DFT-PBEsol gives rhombohedral Ba2 Pd1 Se1 (No. 166) (remark: doubtful) a CBM effective mass of 0.26 m_e. DFT-PBEsol gives trigonal Tl2S (thallium(I) sulfide) (No. 164) (remark: doubtful: it relaxed to a cell whose proportions differ from the given one's by over 8%) a lowest ω_opt(Γ) (< 0 if imaginary) of 50.69 1/cm. DFT (LDA) gives α-tin ((001) in-plane biaxial strain of +2.4%, no out-of-plane cell relaxation) a near-Fermi-level density of states (DOS, window half-width ≈ 0.2 eV) of 0.091 states/eV per atom, an E_strain of 11.09 meV/atom and a half-trace of the in-plane stress tensor (compression negative) of 2.107 GPa. DFT-PBEsol gives tetragonal Hf1 Nb1 Pd1 (No. 129) a Poisson's ratio from the Hill-averaged bulk and shear moduli of 0.343, a polycrystalline longitudinal elastic wave velocity vl of 4.467 km/s, a polycrystalline transverse sound velocity of 2.185 km/s and a ΘD (elastic) of 280.7 K. DFT-r2SCAN predicts that hexagonal Ba1 Cu1 Si1 (No. 194) has a near-Fermi-level density of states (DOS, window half-width ≈ 0.2 eV) of 0.647 states/eV per atom, a Drude ħω_p (rms average over x, y and z) of 4.500 eV, an intraband plasma frequency ωp (E ∥ ab) of 5.322 eV, an ωp ∥ c of 2.025 eV, a product of resistivity and electron mean free path, averaged over directions of 14.57 10⁻¹⁶ Ω m² and a ρλ figure of merit for basal-plane transport of 11.00 10⁻¹⁶ Ω m². r2SCAN+D3(BJ) gives beta-molybdenum digermanide (uniaxially strained by +0.8% along [001]) a cell volume per atom of 14.9 Å^3/atom. When unstrained MoGe2 (Pnma) is measured, the volume is 15.65 Å³/atom (diffraction). DFT-r2SCAN predicts that hexagonal Ge1 Si1 (No. 187) (applied [0001]–[11-20] shear of +1.2%) has an E_strain of 0.509 meV/atom and a σ_shear of 0.638 GPa. DFT (LDA) predicts that tetragonal I1 La1 O4 Y2 (No. 123) has an E_form of -3.54 eV atom⁻¹. LDA (VWN) predicts that tetragonal Ta2Si (ditantalum silicide) (No. 140) (uniaxially strained by +1.2% along [100]) has a near-Fermi-level density of states (DOS, window half-width ≈ 0.2 eV) of 0.573 states/eV per atom. DFT-r2SCAN predicts that tetragonal Cu2 S4 Si1 Sr1 (No. 121) ((001) biaxial strain, ε = +3.6%) has an average high-frequency dielectric constant of 6.359 and a zero-frequency electronic refractive index (directional average) of 2.522. DFT-r2SCAN gives trigonal Ag1 Au2 Ga2 (No. 164) a cell volume per atom of 18.7 Å^3/atom. DFT (LDA) gives SrCa2In2As4 (C2/m) (remark: doubtful: it includes the strain energy of another functional's geometry) an E_form of -0.80 eV atom⁻¹.